Computed values

formula; space group; system; method; remark; theoretical electronic band gap [eV]; measured
CaLaSi2; Cmcm; (001) surface, 6.6 Å film; HSE06; -; 0.00; -
Hf5Se8; C2/m; -; r2SCAN; -; 0.00; -
Mn2FeCo; I-4m2; (100) surface, 3.5 Å film; HSE06; -; 0.00; -
tetragonal HfZr2CN2; I4/mmm, No. 139; -; r2SCAN+D3(BJ); -; 0.00; -
Cs2AuBi; Cmcm; -; r2SCAN; -; 1.14; -
orthorhombic ZnInNO (010); Pmc2_1, No. 26; 17.4 Å slab; TM; -; 0.19; -
cubic MgYHgTl (110); F-43m, No. 216; 15.3 Å slab; LDA; -; 0.00; -
Sr2Ru3O8; C2/m; (110) surface, 16.2 Å film; HISS; -; 2.75; -
SrPdP; P63/mmc; (11-20) surface, 10.2 Å film; HSE06; -; 0.00; -
SnGeO4; C2/m; (001) surface, 14.8 Å film; r2SCAN; -; 3.00; -
tetragonal V7Ge (100); I4/mmm, No. 139; 10.5 Å slab; PBEsol; -; 0.00; -
tetragonal CaMgCu (100); P4/nmm, No. 129; 16.9 Å slab; HSE06; -; 0.00; -
rhombohedral Sc3IrO (10-10); R-3c, No. 167; 5.3 Å slab; HSE06; -; 0.00; -
tetragonal HfCuSiAs; P4/nmm, No. 129; -; HSE06; -; 0.00; -
hexagonal NbNi3 (10-10); P6_3/mmc, No. 194; 8.8 Å slab; HSE06; -; 0.00; -
LaInO3; P21/m; -; r2SCAN; -; 2.90; -
NaHgPS4; I-4; (100) surface, 15.9 Å film; HLE17; doubtful: the cells may differ in a second way, such as a distortion that only some of them made, so their differences needn't come from the stated change; 2.76; -
monoclinic SiSTe; P2_1/c, No. 14; -; vdW-DF-cx; -; 1.99; -
Mn3Ni2; P4/mmm; (110) surface, 7.8 Å film; HSEsol; -; 0.00; -
Zn2ScAs2; P-3m1; -; r2SCAN; -; 0.00; -
monoclinic Ga6P5Sb (010); Cm, No. 8; 5.9 Å slab; HISS; -; 0.62; -
trigonal Li3CeSb2 (10-10); P-3m1, No. 164; 11.8 Å slab; HSE06; -; 0.48; -
tetragonal K2NaNbO4; I-4, No. 82; -; HSE12s; -; 5.70; -
monoclinic ordered W0.4Mo0.6S2; Cm, No. 8; -; HSE06+D3(BJ); -; 1.43; W0.4Mo0.6S2 (alloy, P63/mmc): optical gap 1.83 eV (film, 5.2 nm, A exciton peak in optical transmission)
tetragonal CoAu2Zn5 (100); I4/mmm, No. 139; 3.9 Å slab; HSEsol; -; 0.00; -
tetragonal Ta3Ni4 (100); I4/mmm, No. 139; 4.7 Å slab; SOGGA; -; 0.00; -
trigonal Sc2Rh3Ga (10-10); P-3m1, No. 164; 3.8 Å slab; HSE06; -; 0.00; -
tetragonal Ag4Al (110); I4/m, No. 87; 13.5 Å slab; PBEsol; -; 0.00; -
Rh2B; Pnma; (010) surface, 3.8 Å film; HISS+SOC; -; 0.00; -
monoclinic MgAg8Sn2; C2/m, No. 12; -; BEEF-vdW; -; 0.00; -
orthorhombic Sr2Au2Bi (110); Cmmm, No. 65; 4.5 Å slab; optB88-vdW; -; 0.00; -
monoclinic CuGe2P3; Cc, No. 9; -; HSEsol; -; 0.60; CuGe2P3 (phase not stated): band gap 0.9 eV (298 K)